Computed values

Calculations on Co1 Mn1 Rh1 Ti3 (I4/mmm, No. 139) with DFT (r2SCAN) yield a volume per atom of 13.6 Å³ per atom. With BEEF-vdW, we obtain for Au2 Hf3 Nb3 (R32, No. 155) a volume per atom of 19.2 Å³ per atom. Calculations on C1 Ge2 Pb2 Si1 (P3m1, No. 156) with DFT-PBEsol yield a single-crystal elastic constant C33 of 113.0 GPa, a single-crystal elastic constant C44 of 23.49 GPa, a Γ-point frequency of the computational cell's topmost phonon branch of 571.4 cm-1, an isotropic Poisson ratio (VRH) of 0.302, a vL (polycrystal) of 3.724 km/s and a polycrystalline transverse sound velocity of 1.984 km/s. With PET-OMat-S (machine-learned potential), we obtain for Cl3 Cs2 F1 H2 (Fmm2, No. 42) a volume per atom of 29.5 Å³ per atom. With SG4, we obtain for ordered Sn0.25Si0.75 (P-3m1, No. 164) a volume per atom of 23.0 Å³ per atom. With DFT (LDA), we obtain for Al3 Au2 Cu1 (P-3m1, No. 164) a N(E) within ~0.2 eV of EF of 0.250 states/eV per atom. Calculations on As1 Cs1 Sr1 (P4/nmm, No. 129) with DFT (r2SCAN) (remark: without LO-TO splitting) yield a highest-frequency Γ mode without LO–TO splitting of 154 cm-1. With rev-vdW-DF2, we obtain for Hf1 Se2 Te2 Zr1 (P2/m, No. 10) a softest optical mode frequency at q = 0 (negative if unstable) of 58.84 cm-1. With hybrid DFT (HSE06), we obtain for B1 Ba3 O3 P1 (P63/mmc, No. 194) a calculated energy gap of 2.30 eV. With hybrid DFT (HSE06), we obtain for Au3 Cs3 P2 (R-3m, No. 166) a calculated energy gap of 1.77 eV. Calculations on Cu2 Pd5 Pt1 (I4/mmm, No. 139) with EAM (force field) yield a volume per atom of 14.0 Å³ per atom. With HISS, we obtain for C3 Se1 Zn3 (P-6m2, No. 187) (remark: without LO-TO splitting) a highest-frequency Γ mode without LO–TO splitting of 1611 cm-1. With DFT-PBEsol, we obtain for Mg1 Mo1 N2 (P63/mmc, No. 194) (uniaxial strain ε = +1% along [0001]) a total (electronic + ionic) dielectric constant of 15.6. Calculations on MgNaAgSnS4 (I-4) with DFT-PBEsol yield a total (electronic + ionic) dielectric constant of 8.0. Calculations on Cl1 H2 Lu1 Se2 (P21/m, No. 11) with DFT (LDA) (remark: doubtful: it relaxed to a cell whose proportions differ from the given one's by over 8%) yield a volume per atom of 18.0 Å³ per atom. With AM05+SOC, we obtain for Al1 Rh1 W1 (P3112, No. 151) a calculated energy gap of 0.00 eV. With DFT (r2SCAN), we obtain for tetragonal scheelite lutetium niobate (-0.5% biaxial strain parallel to (001)) a strain energy of 0.702 meV per atom and a mean in-plane stress σ∥ (positive = tensile) of -1.915 GPa. Measurements on AgGaO2 (R-3m) find a highest zone-centre phonon of 674 cm⁻¹ (3-layer polytype, powder, Raman). Calculations on alpha-AgGaO2 (R-3m) with DFT-PBEsol (remark: without LO-TO splitting) yield a highest-frequency Γ mode without LO–TO splitting of 653 cm-1. With DFT (r2SCAN), we obtain for Cd1 Fr2 Te2 (Ibam, No. 72) a D_calc of 5.596 g/cm³, an average nearest-neighbour interatomic distance of 3.314 Å, a cell parameter a of 8.128 Å, a lattice constant b of 15.78 Å, a c of 7.532 Å and a Cd-site bond length averaged over the 4 nearest neighbours of 2.889 Å. With DFT-PBEsol, we obtain for Cu3 Ni1 (Pmmm, No. 47) an electron-phonon coupling constant λ of 0.091 and an electron mean free path at 300 K of 31.58 nm. Calculations on Zn3TeS2 (I212121) with PET-OMat-S (machine-learned potential) yield a softest optical mode frequency at q = 0 (negative if unstable) of 49.77 cm-1. With BEEF-vdW, we obtain for Ag1 Cu1 Sn1 (P4/nmm, No. 129) a volume per atom of 21.2 Å³ per atom. With HISS, we obtain for Cu1 Sr2 (Pnnm, No. 58) (in the Sr2Au lattice) (remark: without LO-TO splitting) a highest-frequency Γ mode without LO–TO splitting of 127 cm-1. Calculations on RuCo2Ga (Fm-3m) with DFT (r2SCAN) yield a D_calc of 9.640 g/cm³, an average nearest-neighbour interatomic distance of 2.528 Å, a cell parameter a of 5.837 Å and a Ru-site bond length averaged over the 8 nearest neighbours of 2.528 Å.